{"compound": "RuMoNb2", "space_group": "P4/mmm, no. 123", "method": "PET-MAD-S 1.6 (machine-learned potential)", "remark": "without LO-TO splitting", "highest phonon wavenumber at q = 0 (without LO–TO splitting) [1/cm]": 255}
{"compound": "HfRuPdSi2", "space_group": "I-4m2", "method": "PET-OMAD-S (machine-learned potential)", "remark": "without LO-TO splitting", "highest phonon wavenumber at q = 0 (without LO–TO splitting) [1/cm]": 588}
{"compound": "half-Heusler BiNiMg", "method": "PET-OMAD-S (machine-learned potential)", "remark": "without LO-TO splitting", "highest phonon wavenumber at q = 0 (without LO–TO splitting) [1/cm]": 230}
{"compound": "LaRbO2", "space_group": "R-3m, no. 166", "method": "DFT (PBEsol)", "remark": "without LO-TO splitting", "highest phonon wavenumber at q = 0 (without LO–TO splitting) [1/cm]": 412}
{"compound": "antifluorite Rb2Se", "space_group": "Fm-3m, no. 225", "method": "DFT (PBEsol)", "remark": "without LO-TO splitting", "highest phonon wavenumber at q = 0 (without LO–TO splitting) [1/cm]": 100}
{"compound": "NiTiSb", "space_group": "F-43m, no. 216", "method": "PET-OMAD-S (machine-learned potential)", "remark": "without LO-TO splitting", "highest phonon wavenumber at q = 0 (without LO–TO splitting) [1/cm]": 232}
{"compound": "MoNb", "space_group": "Pm-3m, no. 221", "method": "r2SCAN meta-GGA", "remark": "without LO-TO splitting", "highest phonon wavenumber at q = 0 (without LO–TO splitting) [1/cm]": 255}
{"compound": "Al5WTaTi", "space_group": "P4/mmm, no. 123", "method": "DFT (PBEsol)", "remark": "without LO-TO splitting", "highest phonon wavenumber at q = 0 (without LO–TO splitting) [1/cm]": 335}
{"compound": "B2 MgY", "method": "optB88-vdW", "remark": "without LO-TO splitting", "highest phonon wavenumber at q = 0 (without LO–TO splitting) [1/cm]": 221}
{"compound": "ZrTi2C3", "space_group": "I4/mmm, no. 139", "method": "DFT (PBEsol)", "remark": "without LO-TO splitting", "highest phonon wavenumber at q = 0 (without LO–TO splitting) [1/cm]": 670}
{"compound": "B2NP", "space_group": "P3m1", "method": "DFT (PBEsol)", "remark": "without LO-TO splitting", "highest phonon wavenumber at q = 0 (without LO–TO splitting) [1/cm]": 976}
{"compound": "Zn2BeS2Se", "space_group": "P3m1, no. 156", "system": "(0001) in-plane biaxial strain of +1.5%", "method": "DFT (PBEsol)", "remark": "without LO-TO splitting", "highest phonon wavenumber at q = 0 (without LO–TO splitting) [1/cm]": 578}
{"compound": "cubic BAs", "space_group": "F-43m", "system": "+1.2% biaxial strain in the (111) plane", "method": "DFT (PBEsol)", "remark": "without LO-TO splitting", "highest phonon wavenumber at q = 0 (without LO–TO splitting) [1/cm]": 690, "lab value": "unstrained BAs (zinc blende, F-43m): highest zone-centre phonon = 697.7 cm⁻¹ (single crystal, Raman spectroscopy)"}
{"compound": "anatase TiO2", "space_group": "I41/amd", "system": "at 1.5 GPa", "method": "DFT-LDA", "remark": "without LO-TO splitting", "highest phonon wavenumber at q = 0 (without LO–TO splitting) [1/cm]": 654, "lab value": "TiO2 (anatase, I41/amd) at ambient pressure: highest zone-centre phonon = 639 cm⁻¹ (powder, Raman)"}
{"compound": "NaCl-type NaBr", "system": "at a pressure of 6 GPa", "method": "DFT (PBEsol)", "remark": "without LO-TO splitting", "highest phonon wavenumber at q = 0 (without LO–TO splitting) [1/cm]": 206, "lab value": "NaBr (Fm-3m): highest zone-centre phonon = 135 cm⁻¹ (film, far-infrared transmission)"}
{"compound": "PtS", "space_group": "P42/mmc", "system": "-4.5% biaxial strain in the (001) plane", "method": "DFT (PBEsol)", "remark": "without LO-TO splitting", "highest phonon wavenumber at q = 0 (without LO–TO splitting) [1/cm]": 481}
{"compound": "rock-salt CaO", "space_group": "Fm-3m, no. 225", "method": "DFT (PBEsol)", "remark": "without LO-TO splitting", "highest phonon wavenumber at q = 0 (without LO–TO splitting) [1/cm]": 276, "lab value": "highest zone-centre phonon = 295 cm⁻¹ (infrared dielectric response)"}
{"compound": "rock-salt YSb", "space_group": "Fm-3m, no. 225", "system": "fixed LaSb cell", "method": "PET-OMAD-S (machine-learned potential)", "remark": "without LO-TO splitting", "highest phonon wavenumber at q = 0 (without LO–TO splitting) [1/cm]": 107}
{"compound": "L12 Ga3Sc", "space_group": "Pm-3m, no. 221", "method": "PET-OMAD-S (machine-learned potential)", "remark": "without LO-TO splitting", "highest phonon wavenumber at q = 0 (without LO–TO splitting) [1/cm]": 246}
{"compound": "gamma-AlTi", "system": "at a pressure of 4 GPa", "method": "PET-OMat-S (machine-learned potential)", "remark": "without LO-TO splitting", "highest phonon wavenumber at q = 0 (without LO–TO splitting) [1/cm]": 308}
{"compound": "C14 Mg2Sr", "method": "DFT (PBEsol)", "remark": "without LO-TO splitting", "highest phonon wavenumber at q = 0 (without LO–TO splitting) [1/cm]": 244}
{"compound": "Co2IrMo", "space_group": "P4/mmm, no. 123", "method": "DFT (PBEsol)", "remark": "without LO-TO splitting", "highest phonon wavenumber at q = 0 (without LO–TO splitting) [1/cm]": 233}
{"compound": "AlBAs2", "space_group": "R3m, no. 160", "method": "PET-OMAD-S (machine-learned potential)", "remark": "without LO-TO splitting", "highest phonon wavenumber at q = 0 (without LO–TO splitting) [1/cm]": 622}
{"compound": "AlInN2", "space_group": "P3m1, no. 156", "method": "DFT (PBEsol)", "remark": "without LO-TO splitting", "highest phonon wavenumber at q = 0 (without LO–TO splitting) [1/cm]": 707}